First-principles data

Fe2CoNi [P4/mmm, no. 123] was studied in MACE-MPA-0 (machine-learned potential), where its elastic stiffness c44 equals 95.51 GPa. ZrCrN2 [P-3m1, no. 164] was studied in PET-OMat-S (machine-learned potential) (remark: not the ground state), where its elastic stiffness c44 equals 120.4 GPa, its Hill-averaged Poisson ratio equals 0.264, its vL (polycrystal) equals 7.600 km/s, its polycrystalline transverse sound velocity equals 4.304 km/s and its Debye characteristic temperature from elastic data equals 643.4 K. SrTe2 [I4/mcm, no. 140] was studied in SevenNet-0 (machine-learned potential), where its elastic stiffness c44 equals 13.06 GPa, its Hill-averaged Poisson ratio equals 0.376, its vL (polycrystal) equals 2.926 km/s, its polycrystalline transverse sound velocity equals 1.304 km/s and its Debye characteristic temperature from elastic data equals 133.2 K. Within GGA-PBE, Cu3Au-type ScPt3 is found to have an elastic stiffness c44 of 115.7 GPa, a Hill-averaged Poisson ratio of 0.297, a vL (polycrystal) of 4.473 km/s, a polycrystalline transverse sound velocity of 2.404 km/s and a Debye characteristic temperature from elastic data of 316.8 K. Experimentally, ZnO (P63mc) has a C44 of 42.5 GPa (at room temperature, on a single crystal). B4 zinc monoxide was studied in PET-OMAD-S (machine-learned potential), where its elastic stiffness c44 equals 33.55 GPa. Within PBE+D4, In3P2Sb [P3m1] is found to have an elastic stiffness c44 of 21.32 GPa, a Hill-averaged Poisson ratio of 0.304, a Vickers hardness (empirical model) of 3.676 GPa, a vL (polycrystal) of 4.126 km/s, a polycrystalline transverse sound velocity of 2.189 km/s and a Debye characteristic temperature from elastic data of 237.7 K. Experimentally, NbP (I41md) has a C44 of 109 GPa (tetragonal non-centrosymmetric, single crystal, 77 K, ultrasound pulse-echo). NbP [I41md] was studied in WC, where its elastic stiffness c44 equals 110.7 GPa, its Hill-averaged Poisson ratio equals 0.262, its vL (polycrystal) equals 7.334 km/s, its polycrystalline transverse sound velocity equals 4.167 km/s and its Debye characteristic temperature from elastic data equals 551.8 K. Within PET-OMAD-S (machine-learned potential), ZrSiC2 [P3m1, no. 156] is found to have an elastic stiffness c44 of 2.57 GPa and a Hill-averaged Poisson ratio of 0.408. Within LDA, MoTi2Al [Fm-3m, no. 225] is found to have an elastic stiffness c44 of 48.37 GPa, a Hill-averaged Poisson ratio of 0.376, a vL (polycrystal) of 6.191 km/s, a polycrystalline transverse sound velocity of 2.763 km/s and a Debye characteristic temperature from elastic data of 375.2 K. TiMo3 [R-3m, no. 166] was studied in EAM (force field), where its elastic stiffness c44 equals 98.61 GPa, its Hill-averaged Poisson ratio equals 0.295, its vL (polycrystal) equals 6.324 km/s, its polycrystalline transverse sound velocity equals 3.412 km/s and its Debye characteristic temperature from elastic data equals 450.0 K. Within MACE-MPA-0 (machine-learned potential), RbLuAsI [R3m] is found to have an elastic stiffness c44 of 3.19 GPa, a Hill-averaged Poisson ratio of 0.321, a vL (polycrystal) of 2.109 km/s, a polycrystalline transverse sound velocity of 1.083 km/s and a Debye characteristic temperature from elastic data of 110.8 K. Within PET-OMat-S (machine-learned potential), GeSi5 [I-4m2, no. 119] is found to have an elastic stiffness c44 of 69.82 GPa. Mg4Zn3O7 [R-3m, no. 166] was studied in MACE-MPA-0 (machine-learned potential), where its elastic stiffness c44 equals 64.00 GPa, its Hill-averaged Poisson ratio equals 0.286, its vL (polycrystal) equals 7.391 km/s, its polycrystalline transverse sound velocity equals 4.047 km/s and its Debye characteristic temperature from elastic data equals 626.2 K. Zr4Co4Sb3As [P-43m, no. 215] was studied in RPBE, where its elastic stiffness c44 equals 66.77 GPa, its Hill-averaged Poisson ratio equals 0.261, its vL (polycrystal) equals 5.556 km/s, its polycrystalline transverse sound velocity equals 3.160 km/s and its Debye characteristic temperature from elastic data equals 393.1 K. Within MACE-MPA-0 (machine-learned potential), Ba4PbZr5O15 [P4/mmm, no. 123] is found to have an elastic stiffness c44 of 70.49 GPa, a Hill-averaged Poisson ratio of 0.272, a vL (polycrystal) of 6.442 km/s, a polycrystalline transverse sound velocity of 3.603 km/s and a Debye characteristic temperature from elastic data of 480.8 K. L12 TiCo3 [Pm-3m, no. 221] was studied in GGA-PBEsol, where its elastic stiffness c44 equals 171.0 GPa, its Hill-averaged Poisson ratio equals 0.286, its vL (polycrystal) equals 6.856 km/s, its polycrystalline transverse sound velocity equals 3.753 km/s and its Debye characteristic temperature from elastic data equals 561.6 K.